DFT results

Within MACE-MPA-0 (machine-learned potential), Ag5PdSn2 in Pmm2 is found to have a volume per atom of 18.9 A^3/atom.

Within GW (G₀W₀@PBE), CaMgAsI in Pmm2 (+3% biaxial strain in the (001) plane) is found to have a computed minimum direct band gap of 2.296 eV.

Within DFT (PBEsol), PbSiTaZr in Pmmm (at p = 12 GPa) is found to have a computed band gap of 0.00 eV.

GaIn4P5 in Imm2 (at 0.5 GPa) was studied in DFT (PBEsol), where its volume per atom equals 24.1 A^3/atom.

Within DFT-LDA, Mo3Se3Te5W in Pm (biaxially strained by -3% in the (001) plane) is found to have a density of states N(E) averaged over approximately E_F ± 0.4 eV of 0.320 states/eV per atom.

Within PET-MAD-S 1.6+D3(BJ) (machine-learned potential), Cl2Li5PS4 in Amm2 (under uniaxial strain of +0.75% in the [010] direction) is found to have a volume per atom of 18.0 A^3/atom.

carbon dioxide in P6_222 was studied in DFT (PBE), where its computed band gap equals 5.93 eV.

As2BGa in R3m (biaxially strained by +3% in the (0001) plane) was studied in PET-OMAD-S (machine-learned potential), where its strain energy equals 17.07 meV atom⁻¹ and its direction-averaged in-plane stress σ_ip (positive for tension) equals 4.904 GPa.

Within PET-OMat-S (machine-learned potential), AlGa2P3 in Imm2 is found to have a volume per atom of 20.9 A^3/atom.

Within DFT-LDA, Ga in Fm-3m is found to have a density of states N(E) averaged over approximately E_F ± 0.2 eV of 0.422 states/eV per atom.

AlSb in F-43m was studied in MACE-MPA-0 (machine-learned potential), where its volume per atom equals 29.9 A^3/atom. Experiment gives it a volume of 28.86 Å³/atom (diffraction).

A sheet of W2MoSe6 was studied in DFT (PBEsol), where its electron affinity χ equals 3.62 eV.

Within SevenNet-0 (machine-learned potential), Ca3GeAs in Pm-3m is found to have a B_0 of 31 GPa.

Within AM05, Rb2Sn2O3 in R-3m (+1% biaxial strain in the (0001) plane) (remark: doubtful: the differences between the cells may be largely numerical noise or rounding) is found to have a directionally averaged hole effective mass (harmonic mean) of 0.261 mₑ.

Within r2SCAN meta-GGA, PdPtSi in F-43m (under uniaxial strain of -1.5% in the [001] direction) is found to have a density of states N(E) averaged over approximately E_F ± 0.2 eV of 0.406 states/eV per atom, an average band velocity magnitude at E_F of 7.226 10⁵ m/s, a strain energy of -0.768 meV atom⁻¹ and a stress along the uniaxial loading direction (positive for tension) of -0.405 GPa.

wurtzite MgO in P63mc (+3% biaxial strain in the (11-20) plane, other dimensions held) was studied in rigid-ion Morse (force field), where its softest optical mode frequency at q = 0 (negative if unstable) equals 154.6 cm-1.

FeKTe2 in C2/c was studied in DFT (PBEsol), where its volume per atom equals 30.6 A^3/atom.

Within PET-OMat-S+D3(BJ) (machine-learned potential), Li2O6TiW in R3 is found to have a Voigt–Reuss–Hill shear modulus of 79.73 GPa, an E_Hill of 198.1 GPa, an elastic tensor component C11 of 228.0 GPa, an elastic tensor component C12 of 62.46 GPa, an elastic tensor component C13 of 79.56 GPa and an elastic tensor component C33 of 258.3 GPa.

AsAuLi2O4 in P-42m was studied in DFT (PBE) (remark: doubtful: it includes the strain energy of another functional's geometry), where its formation enthalpy equals -1.22 eV per atom.

CdHgSTe in R3m was studied in Stillinger-Weber (force field), where its volume per atom equals 29.1 A^3/atom.

BiNaO2 in C2/c was studied in r2SCAN meta-GGA, where its formation enthalpy equals -1.48 eV per atom.

Within PW91, LiMg in P4/mmm (on the lattice of LiBi) is found to have a computed band gap of 0.00 eV.

Within DFT (PBE), Hf2N7Zr5 in R-3m is found to have a density of states N(E) averaged over approximately E_F ± 0.4 eV of 0.329 states/eV per atom.

Within DFT (PBEsol), Heusler AlFe2V (-4.5% axial strain along [001] at fixed cross-section) is found to have a mean distance to the closest neighbouring atom of 2.406 Å, a minimum first-shell coordination distance d_min of Al of 2.406 Å and a longest Al bond length in the first coordination shell of 2.406 Å.